DFT results

* elemental selenium (P3121): PBE+D3(BJ) volume per atom 25 A^3/atom [experiment: volume = 27.10 Å³/atom (diffraction)]